Calculated properties

Q: What does r²SCAN give for CoSc2O (#166) (-2% uniaxial deformation along [0001])?
A: The mean lateral strain ε_lat is 0.555 %.

Q: What does PET-OMat-S (machine-learned potential) give for CaK2Se2 (#164) (+1.6% (10-10) biaxial strain, out-of-plane dimension fixed)?
A: The energy difference ΔE with respect to the unstrained lattice is 2.153 meV per atom and the direction-averaged in-plane stress σ_ip (positive for tension) is 0.618 GPa.

Task: estimate the r²SCAN result for Cr3Rh4 (#139) (+3% (001) biaxial strain, out-of-plane dimension fixed).
Answer: mean nearest-neighbour distance 2.567 Å, minimum distance from Rh to its nearest neighbors 2.558 Å and largest Rh–ligand distance in the first coordination shell 2.861 Å

Q: What does r²SCAN give for Ta2MoO8 (#35)?
A: The strong-absorption onset (α = 10 μm⁻¹) is 2.892 eV, the absorption index k at 589 nm is 0.006 and the refractive index at a wavelength of 193 nm is 1.882.

Task: estimate the PBEsol result for indium arsenide (InAs) (#187) (remark: doubtful).
Answer: average electron speed at the Fermi level 9.778 10⁵ m/s

Task: estimate the LDA result for C4H12Br2CuN20 (P4nc).
Answer: net magnetization 0.0 Bohr magnetons per atom

Task: estimate the SOGGA result for MnFe4Ni15 (#123).
Answer: net magnetization 1.2 Bohr magnetons per atom

Task: estimate the OFR2 result for Sc2Al3SiGe (#2) (P-1 ordering, 100% unlike pairs).
Answer: density of states within about 0.4 eV of the Fermi energy 0.306 states/eV per atom

Task: estimate the MS2 result for ordered PbMg0.5Zn0.5Te2 (#6).
Answer: CBM effective mass 0.50 m_e

Q: What does SevenNet-l3i5 (machine-learned potential) give for Ca8Li6AlCd (#65)?
A: The mean atomic volume is 30 Å³/atom.

Measurements on unstrained Hg7O3Cl2 (Pbcm) find a volume of 22.02 Å³/atom (diffraction).
Q: What does PBEsol give for Hg7O3Cl2 (#57) ((001)-plane biaxial strain: +1%)?
A: The mean atomic volume is 22 Å³/atom.

Task: estimate the PBEsol result for Sc4NiPt2Co (R-3m).
Answer: formation energy per atom -0.8 eV per atom